First-principles data

At the GFN1-xTB (tight binding) level, diamond-cubic germanium shows a Vickers hardness (empirical estimate) of 4.953 GPa, a longitudinal speed of sound in a polycrystal of 4.783 km/s, a transverse speed of sound in a polycrystal of 2.575 km/s and an elastic Debye temperature of 295.2 K. Measurements on it find a Knoop hardness of 7.65 GPa, a longitudinal speed of sound of 5.18 km/s (293 K), a transverse speed of sound of 3.18 km/s (298 K, quasi-isotropic) and a Debye temperature of 360 K (diamond, mean value). According to DFT (PBE), zincblende gallium arsenide in #216 has a Vickers hardness (empirical estimate) of 6.006 GPa, a longitudinal speed of sound in a polycrystal of 4.734 km/s, a transverse speed of sound in a polycrystal of 2.817 km/s and an elastic Debye temperature of 322.1 K. Experiment gives GaAs (F-43m) a Knoop hardness of 7.5 GPa, a longitudinal speed of sound of 5.09 km/s (298 K), a transverse speed of sound of 3.35 km/s (300 K) and a Debye temperature of 344 K (cubic). At the PET-OMAD-S (machine-learned potential) level, zincblende gallium nitride shows a Vickers hardness (empirical estimate) of 15.12 GPa, a longitudinal speed of sound in a polycrystal of 7.159 km/s, a transverse speed of sound in a polycrystal of 4.049 km/s and an elastic Debye temperature of 596.0 K. In experiments on GaN (F-43m), the Knoop hardness is 17.95 GPa (zincblende). In experiments on GaN (P63mc), the longitudinal speed of sound is 7.799 km/s (single crystal, average of measured single-crystal elastic constants), the transverse speed of sound is 4.444 km/s (single crystal, average of measured single-crystal elastic constants) and the Debye temperature is 653 K (single crystal, from elastic constants, average of measured single-crystal elastic constants). According to MACE-MPA-0 (machine-learned potential), boron antimonide in #216 has a Vickers hardness (empirical estimate) of 9.120 GPa, a longitudinal speed of sound in a polycrystal of 6.099 km/s, a transverse speed of sound in a polycrystal of 3.197 km/s and an elastic Debye temperature of 401.6 K. According to PET-OMat-S (machine-learned potential), zincblende gallium phosphide in #216 has a Vickers hardness (empirical estimate) of 7.488 GPa, a longitudinal speed of sound in a polycrystal of 5.938 km/s, a transverse speed of sound in a polycrystal of 3.518 km/s and an elastic Debye temperature of 421.4 K. Experiment gives it a Knoop hardness of 8.24 GPa, a longitudinal speed of sound of 6.32 km/s (298 K), a transverse speed of sound of 3.75 km/s and a Debye temperature of 445 K (zincblende). According to SevenNet-l3i5 (machine-learned potential), ordered Ga$_{0.25}$In$_{0.75}$N in #215 has a Vickers hardness (empirical estimate) of 8.502 GPa, a longitudinal speed of sound in a polycrystal of 5.704 km/s, a transverse speed of sound in a polycrystal of 2.935 km/s and an elastic Debye temperature of 397.4 K. At the DFT (PBE) level, ordered GaSb$_{0.25}$As$_{0.75}$ in #215 (remark: doubtful) shows a Vickers hardness (empirical estimate) of 4.299 GPa, a longitudinal speed of sound in a polycrystal of 4.278 km/s, a transverse speed of sound in a polycrystal of 2.369 km/s and an elastic Debye temperature of 266.6 K. At the MS2 level, zinc-blende GaSb in F-43m (remark: doubtful: the result may have an error that comes from the set-up or the analysis) shows a Vickers hardness (empirical estimate) of 1.570 GPa, a longitudinal speed of sound in a polycrystal of 3.149 km/s, a transverse speed of sound in a polycrystal of 1.365 km/s and an elastic Debye temperature of 150.3 K. Experimentally, it has a Knoop hardness of 450 kgf/mm² (300 K), a longitudinal speed of sound of 4.26 km/s (298 K), a transverse speed of sound of 2.52 km/s and a Debye temperature of 265 K (bulk value). According to DFT-LDA, gray tin (tin) has a Vickers hardness (empirical estimate) of 3.471 GPa, a longitudinal speed of sound in a polycrystal of 3.622 km/s, a transverse speed of sound in a polycrystal of 1.998 km/s and an elastic Debye temperature of 204.2 K. Measurements on it find a Debye temperature of 210 K (gray, calorimetric, low-temperature limit). Measurements on Sn (I41/amd) find a Vickers hardness of 5 kgf/mm², a longitudinal speed of sound of 3380 m/s (293 K) and a transverse speed of sound of 1.67 km/s (polycrystal, 295 K). According to DFT (PBE), ordered Sn$_{0.625}$Si$_{0.375}$ in #215 has a Vickers hardness (empirical estimate) of 4.474 GPa, a longitudinal speed of sound in a polycrystal of 4.328 km/s, a transverse speed of sound in a polycrystal of 2.514 km/s and an elastic Debye temperature of 267.2 K. At the DFT (PBEsol) level, Al1 As2 Ga2 Sb1 in #156 (remark: doubtful) shows a Vickers hardness (empirical estimate) of 5.054 GPa, a transverse speed of sound in a polycrystal of 2.621 km/s and an elastic Debye temperature of 297.4 K. At the PET-OMat-S (machine-learned potential) level, zincblende tin carbide shows a Vickers hardness (empirical estimate) of 13.23 GPa, a longitudinal speed of sound in a polycrystal of 5.968 km/s, a transverse speed of sound in a polycrystal of 3.640 km/s and an elastic Debye temperature of 471.0 K. According to GFN1-xTB (tight binding), In3BP4 in P-43m has a Vickers hardness (empirical estimate) of 4.211 GPa, a longitudinal speed of sound in a polycrystal of 5.112 km/s, a transverse speed of sound in a polycrystal of 2.504 km/s and an elastic Debye temperature of 297.2 K. According to PET-OMAD-S (machine-learned potential), Al4 N3 P1 in #215 has a Vickers hardness (empirical estimate) of 10.82 GPa, a longitudinal speed of sound in a polycrystal of 9.233 km/s, a transverse speed of sound in a polycrystal of 4.913 km/s and an elastic Debye temperature of 701.3 K. At the DFT (PBEsol) level, SnSi7 in P-43m shows a Vickers hardness (empirical estimate) of 7.889 GPa, a longitudinal speed of sound in a polycrystal of 7.116 km/s, a transverse speed of sound in a polycrystal of 4.152 km/s and an elastic Debye temperature of 492.4 K. According to SevenNet-l3i5 (machine-learned potential), zinc-blende AlP in F-43m has a Vickers hardness (empirical estimate) of 6.271 GPa, a longitudinal speed of sound in a polycrystal of 7.819 km/s, a transverse speed of sound in a polycrystal of 4.237 km/s and an elastic Debye temperature of 511.8 K. Experiment gives it a Vickers hardness of 9.4 GPa (zincblende) and a Debye temperature of 687 K (300 K).